First-principles data

Ru$_2$ReGa (space group Fm$\bar{3}$m) / DFT (r2SCAN) / mean atomic volume 14.1 Å³/atom
Na$_2$Fe$_3$Ni$_9$As$_7$ (space group P$\bar{6}$) / DFT (r2SCAN) / mean atomic volume 13.7 Å³/atom
LiTcIr$_2$ (space group P$\bar{6}$m2) / DFT (r2SCAN) / mean atomic volume 14.0 Å³/atom
GdMgAu$_2$ (space group P4/mmm) / DFT (PBE) / mean atomic volume 21.6 Å³/atom
Cs$_2$Be$_3$S$_4$ (space group Ibam) / DFT (PBE) / mean atomic volume 22.0 Å³/atom
U$_5$Sb$_4$ (space group P6$_3$/mcm) / r2SCAN+rVV10 / mean atomic volume 27.4 Å³/atom
Bi$_2$CoO$_6$ (space group P$\bar{3}$1m) / r2SCAN+U / mean atomic volume 12.7 Å³/atom
caesium tetrafluoroaluminate (space group P$\bar{6}$2m) / r2SCAN+rVV10 / mean atomic volume 15.6 Å³/atom [measured: volume = 16.12 Å³/atom (diffraction)]
RbCaSb (space group P4/nmm) / DFT (PBE) / mean atomic volume 41.7 Å³/atom
Na$_2$CuF$_4$ (space group I4/mmm) / DFT (r2SCAN) / mean atomic volume 12.4 Å³/atom [measured: Na2CuF4 (P21/c): volume = 12.26 Å³/atom (diffraction)]
cubic perovskite rubidium magnesium trifluoride / DFT (r2SCAN) / mean atomic volume 13.3 Å³/atom
LiZnGaF₆ (space group P3̄1c, #163) / r2SCAN+U / mean atomic volume 10.4 Å³/atom
Cs2Mn2O3(SeO3)2 (space group R3m) / r2SCAN+U / mean atomic volume 16.2 Å³/atom
TiICl$_2$ (space group P1) / r2SCAN+U / mean atomic volume 31.8 Å³/atom
double perovskite Ca$_2$ScTaO$_6$ / DFT (r2SCAN) / mean atomic volume 12.2 Å³/atom
lanthanum nickel manganese oxide (space group Fm$\bar{3}$m) / DFT (r2SCAN) / mean atomic volume 11.4 Å³/atom
Sm2Pd2Cd (space group P4/mbm) / DFT (r2SCAN) / mean atomic volume 22.9 Å³/atom
K$_3$Fe$_2$O$_4$ (space group Fddd) / DFT (r2SCAN) / mean atomic volume 15.7 Å³/atom [measured: volume = 16.22 Å³/atom (diffraction)]
Ni$_3$Ga (space group Fm$\bar{3}$m), treated as non-magnetic / DFT (r2SCAN) / mean atomic volume 11.1 Å³/atom
Cs2CrO4 (space group P-3m1) / DFT (r2SCAN) / mean atomic volume 22.2 Å³/atom [measured: Cs2CrO4 (Pnma): volume = 20.71 Å³/atom (diffraction)]
NaYTe$_2$ (space group R$\bar{3}$m) / DFT (r2SCAN) / mean atomic volume 31.8 Å³/atom
Li$_2$MnS$_2$ (space group P$\bar{3}$m1) / DFT (r2SCAN) / mean atomic volume 16.1 Å³/atom
TlOs$_2$O$_4$(PO$_4$) (space group C2) / DFT (r2SCAN) / mean atomic volume 13.7 Å³/atom
BeC$_2$O (space group P$\bar{6}$m2) / DFT (PBE) / mean atomic volume 12.4 Å³/atom